First-principles data

WGeO4 (space group Pnna, #52)
functional: HSE06@PBE
theoretical band-gap energy: 2.3 eV

CdI2, 2D form
functional: DFT (r2SCAN)
mean NN distance: 3.015 Å
thickness d from the bottommost to the topmost atom: 3.434 Å
lattice parameter along the a axis: 4.292 Å
mean distance d_avg of the 3 nearest atoms from the I site: 3.015 Å

MgCd2ZnO4 (space group Pm, #6), +1.2% biaxial strain in the (001) plane
functional: DFT-PBEsol
largest O–ligand distance in the first coordination shell: 2.232 Å
out-of-plane strain normal to (001): -1.346 %

L12 AgPt3 (space group Pm-3m, #221)
functional: PET-OMat-S (machine-learned potential)
average volume per atom: 16 Å^3/atom
observed: volume = 14.83 Å³/atom (diffraction)

HfTi2NbSi4 (space group Pmmm), -2.4% biaxial strain in the (001) plane
functional: DFT-PBE
theoretical band-gap energy: 0.0 eV

InGa5NSb5 (space group Pmm2, #25)
functional: LAK
density of states within about 0.4 eV of the Fermi energy: 0.111 states/eV per atom

BaHI (space group P4/nmm, #129), +2.25% shear strain between [100] and [001]
functional: DFT (LDA)
lowest zone-center optical phonon frequency (negative if imaginary): 64.69 cm^-1
average ε∞: 5.020
n_avg (long-wavelength limit, mean over directions): 2.241

InGa3P4 (space group R3m, #160), +2.4% uniaxial strain along [1-100]
functional: DFT-PBE
lattice parameter along the a axis: 4.036 Å
c-axis lattice parameter: 38.88 Å
ρ_calc: 4.130 g/cm³
mean NN distance: 2.403 Å
shortest center-to-vertex distance in the P coordination polyhedron: 2.374 Å
largest P–ligand distance in the first coordination shell: 2.571 Å

MgSb2O6 (space group Cmmm, #65)
functional: DFT-PBE
remark: without LO-TO splitting
highest Γ-point phonon frequency: 749 cm^-1

tetragonal BiOBr (space group P4/nmm), +0.8% biaxial strain in the (001) plane
functional: PBE+D3(BJ)
lattice parameter along the a axis: 3.968 Å
c-axis lattice parameter: 8.001 Å
ρ_calc: 8.038 g/cm³
mean NN distance: 2.628 Å
shortest center-to-vertex distance in the Br coordination polyhedron: 3.193 Å
largest Br–ligand distance in the first coordination shell: 4.029 Å
observed: unstrained BiOBr (PbFCl type, P4/nmm): a = 3.926, c = 8.103 Å (298 K); unstrained BiOBr (tetragonal, E0_1 type, P4/nmm): density = 8.082 g/cm³

Ba2BiTaO6 (space group Pmm2, #25)
functional: DFT-PBE
effective mass of electrons: 1.04 m_0

GeSi2 (space group P3m1, #156), -1% uniaxial strain along [0001]
functional: Tersoff (force field)
remark: without LO-TO splitting
highest Γ-point phonon frequency: 516 cm^-1